{"formula": "sphalerite-type CuF", "xc": "RPBE", "formation enthalpy [eV per atom]": -0.75}
{"formula": "CaTi2O4-type Cr₂MgO₄", "xc": "vdW-DF2", "Cr spin moment [μ_B]": 2.32, "experimental value": "Cr2MgO4 (I41/amd): ordered moment = 2.08 μB (for Cr, neutron diffraction)"}
{"formula": "Cd2SiO4", "sg": "Fddd", "xc": "vdW-DF3-opt2", "aggregate shear modulus [GPa]": 41.5, "isotropic modulus of elasticity E [GPa]": 112, "isotropic Poisson's ratio": 0.347, "elastic constant C11 [GPa]": 184, "elastic constant C12 [GPa]": 66.6, "elastic constant C13 [GPa]": 130}
{"formula": "RbY(TeO3)2", "sg": "Pnma", "xc": "PBE", "lattice parameter a [Å]": 13.986, "unit-cell parameter b [Å]": 6.088, "length of lattice vector c [Å]": 9.193, "experimental value": "a = 13.728, b = 6.041, c = 8.632 Å (298 K, diffraction, on the paper's own axes)"}
{"formula": "tetragonal TbB₄", "sg": "P4/mbm, No. 127", "xc": "vdW-DF-cx", "formation enthalpy [eV per atom]": -0.64}
{"formula": "monoclinic LiH₃Se₂O₆", "sg": "Pc, No. 7", "xc": "vdW-DF-cx", "calculated E_g (direct) [eV]": 4.35, "experimental value": "optical gap = 4.9 eV (single crystal, 293 K, optical absorption edge)"}
{"formula": "rhombohedral MnBi₂Te₄", "sg": "R3̄m, No. 166", "xc": "rVV10", "volume per atom [Å³ per atom]": 33.0, "experimental value": "volume = 31.69 Å³/atom (diffraction)"}
{"formula": "tetragonal Ti₁₀SrBa₉O₃₀", "sg": "P4, No. 75", "xc": "r2SCAN", "lattice parameter a [Å]": 8.867, "length of lattice vector c [Å]": 8.185}
{"formula": "orthorhombic MgCaSi", "sg": "Pnma, No. 62", "xc": "rVV10", "v_L [km s⁻¹]": 6.81, "transverse sound velocity [km s⁻¹]": 4.22, "T_D [K]": 488}
{"formula": "cubic NdB₆", "sg": "Pm3̄m, No. 221", "xc": "B3LYP", "bulk modulus K [GPa]": 176, "experimental value": "bulk modulus = 205 GPa (single crystal, 200 K, ultrasonic)"}
{"formula": "beta-Nb₃Br₈", "xc": "PBE+D3", "net magnetization [μ_B/atom]": 0.00}
{"formula": "orthorhombic NiSO₄", "sg": "Cmcm, No. 63", "xc": "optB88-vdW", "volume per atom [Å³ per atom]": 10.7, "experimental value": "volume = 10.68 Å³/atom (diffraction)"}
{"formula": "cubic LiI", "sg": "Fm3̄m, No. 225", "xc": "r2SCAN+rVV10", "aggregate shear modulus [GPa]": 15.3, "isotropic modulus of elasticity E [GPa]": 37.4, "isotropic Poisson's ratio": 0.226, "elastic constant C11 [GPa]": 40.9, "elastic constant C12 [GPa]": 13.6, "elastic constant C13 [GPa]": 13.6, "experimental value": "shear modulus = 10.89 GPa (rock salt, single crystal, 295 K, Hill average of single-crystal constants, ultrasonic pulse), Young's modulus = 27.45 GPa (NaCl structure, polycrystal, 298 K, Voigt-Reuss-Hill average of single-crystal constants, from single-crystal elastic constants), Poisson's ratio = 0.262 (NaCl structure, polycrystal, 298 K, Voigt-Reuss-Hill average of single-crystal constants, from single-crystal elastic constants), C11 = 28.5 GPa (single crystal, 298 K), C12 = 14 GPa (rock salt, single crystal)"}
{"formula": "orthorhombic CdYCsSe₃", "sg": "Cmcm, No. 63", "xc": "rev-vdW-DF2", "formation enthalpy [eV per atom]": -1.41}
{"formula": "B2 AuSc", "xc": "r2SCAN+D4", "volume per atom [Å³ per atom]": 19.2, "experimental value": "volume = 19.14 Å³/atom (diffraction)"}
{"formula": "hexagonal Ti₄AlN₃", "sg": "P6₃/mmc, No. 194", "xc": "rev-vdW-DF2", "elastic constant C33 [GPa]": 374, "elastic constant C44 [GPa]": 163, "elastic constant C66 [GPa]": 156}
{"formula": "tetragonal VEuO₄", "sg": "I4₁/amd, No. 141", "xc": "PBE0", "formation enthalpy [eV per atom]": -2.88}
{"formula": "Cr3Si", "sg": "Pm-3n", "xc": "HSE06+D3", "remark": "in the listed cell's axes, as a mean over any domains of the calculated R-3c structure", "elastic constant C11 [GPa]": 206, "elastic constant C12 [GPa]": 61.7, "elastic constant C13 [GPa]": 61.7, "elastic constant C33 [GPa]": 206, "elastic constant C44 [GPa]": 94.8, "elastic constant C66 [GPa]": 94.8, "experimental value": "C11 = 415.5 GPa (single crystal, ultrasonic wave speeds), C12 = 98.7 GPa, C44 = 128.7 GPa (single crystal, ultrasonic wave speeds)"}
{"formula": "tetragonal AlNdGe", "sg": "I4₁md, No. 109", "xc": "r2SCAN0", "lattice parameter a [Å]": 4.255, "length of lattice vector c [Å]": 14.597, "experimental value": "a = 4.236, c = 14.657 Å (LaPtSi-type tetragonal, 300 K, powder XRD)"}
{"formula": "alpha-InCl", "sg": "P2₁3, No. 198", "xc": "RPBE", "remark": "it relaxed far from the starting structure", "volume per atom [Å³ per atom]": 46.0, "experimental value": "volume = 29.56 Å³/atom (diffraction)"}
{"formula": "tetragonal Mn₂BaAs₂", "sg": "I4/mmm, No. 139", "case": "with r2SCAN cell and atomic positions", "xc": "PBEsol with its own U and V", "calculated band gap [eV]": 0.64, "experimental value": "band gap = 0.86 eV (single crystal, infrared transmission)"}
{"formula": "monoclinic CrP₄", "sg": "C2/c, No. 15", "xc": "r2SCAN0", "formation enthalpy [eV per atom]": -0.26}
{"formula": "orthorhombic Sb₂Se₃", "xc": "r2SCAN+rVV10", "formation enthalpy [eV per atom]": -0.29, "experimental value": "formation enthalpy = -128 kJ/mol, or -0.265 eV per atom (at 298.15 K, by direct synthesis calorimetry)"}
{"formula": "rhombohedral MoLi₂O₄", "sg": "R3̄, No. 148", "xc": "LDA", "static ε_r": 5.5, "experimental value": "static permittivity = 5.61 (ceramic, microwave, cold sintered, 95.7% dense)"}
{"formula": "Nb", "sg": "Im-3m", "xc": "RPBE", "bulk modulus K [GPa]": 164, "experimental value": "bulk modulus = 170.2 GPa (298 K, isothermal)"}
{"formula": "tetragonal AlInP₂", "sg": "I4̄2d, No. 122", "xc": "HSEsol", "calculated E_g (direct) [eV]": 2.23, "experimental value": "Al0.5In0.5P (alloy, F-43m): smallest direct gap = 2.61 eV (film, 6e+17 carriers per cm³, p-type cladding layer in laser structure, photoreflectance)"}
{"formula": "stannite SnCdCu₂Se₄", "sg": "I4̄2m, No. 121", "xc": "BEEF-vdW", "volume per atom [Å³ per atom]": 26.1, "experimental value": "volume = 24.26 Å³/atom (diffraction)"}
{"formula": "Fe3Si", "sg": "Fm-3m", "xc": "BEEF-vdW", "v_L [km s⁻¹]": 6.57, "transverse sound velocity [km s⁻¹]": 3.40, "T_D [K]": 493, "experimental value": "Debye temperature = 477 K"}
{"formula": "PdCoO₂ delafossite", "xc": "PBEsol, Reuss's bound at 300 K, on the crystal relaxed again in that", "bulk modulus K [GPa]": 214, "experimental value": "bulk modulus = 224 GPa (delafossite, 3rd-order Birch-Murnaghan fit, high-pressure XRD)"}
{"formula": "C", "sg": "Fd-3m", "xc": "LAK", "remark": "without LO-TO splitting", "highest optical phonon frequency at Γ [1/cm]": 1342, "experimental value": "highest zone-centre phonon = 1332 cm⁻¹ (diamond, single crystal, T2g, Raman)"}
{"formula": "alpha-GaAgO₂", "sg": "R3̄m, No. 166", "xc": "r2SCAN", "elastic constant C33 [GPa]": 449, "elastic constant C44 [GPa]": 13.9, "elastic constant C66 [GPa]": 82.2}
{"formula": "calomel (HgCl)", "xc": "AM05", "lattice parameter a [Å]": 4.679, "length of lattice vector c [Å]": 10.908, "experimental value": "a = 4.478, c = 10.91 Å (calomel, 299 K, X-ray diffraction)"}